First-principles data

crystal	symmetry	system	method	remark	computed direct gap E_g,dir [eV]	experimental value
cubic BiCs2F6Rb	Fm-3m	at the lattice parameters of Cs2RbYF6	DFT (PBE)	-	4.936	-
tetragonal Ge5Si4Sn	I-4	-1% strain applied along the [001] axis	HSE06@PBE	-	1.844	-
zinc blende indium(III) phosphide	-	+1% biaxial (001) strain at constant perpendicular cell length	mBJ	-	1.242	unstrained InP (F-43m): band gap 1.35 eV (300 K)
monoclinic O4SiSn	Pc	biaxially strained by +1% in the (001) plane	HSE06@PBE	-	4.414	-
α-LiAlO2	R-3m	+2.4% biaxial strain in the (0001) plane	HSE06 hybrid DFT	-	7.745	-
monoclinic Al3InN4	Pm	at the lattice parameters of InGa3N4	PBEsol0	-	3.469	-
monoclinic In2O7Sn2	C2/m	at 6 GPa	HSE06@PBE	-	3.041	-
trigonal Hf4Se10Zr	P-3m1	-	DFT-LDA	doubtful: the gap is so narrow that the bands may be crossed or inverted	0.998	-
tetragonal BaCl2O2Zr	P4mm	at 16 GPa	HSE06@PBE	-	4.171	-
1T-hafnium disulphide	P-3m1	-	DFT-LDA	-	1.639	-
La2YAl3O9	P4/mmm	-	r2SCAN meta-GGA	-	4.083	-
rhombohedral Li2NbO6Ta	R-3	biaxially strained by -4.5% in the (0001) plane	HSE06@PBE	-	4.965	-
α-vanadia	-	-	DFT (PBEsol)	-	1.955	smallest direct gap 2.3 eV (powder, diffuse reflectance)
w-boron nitride	-	biaxially strained by -1% in the (10-10) plane	HSE06@PBE	-	9.960	BN (hexagonal (h-BN), P63/mmc): smallest direct gap 6.4 eV (film, 300 K, photocurrent spectroscopy)
monoclinic Br3K4P3	Cm	at 4.5 GPa	HSE06@PBE	-	1.744	-
monoclinic CLi4O6Zr	C2	at 16 GPa	PBE0@PBE	-	7.118	-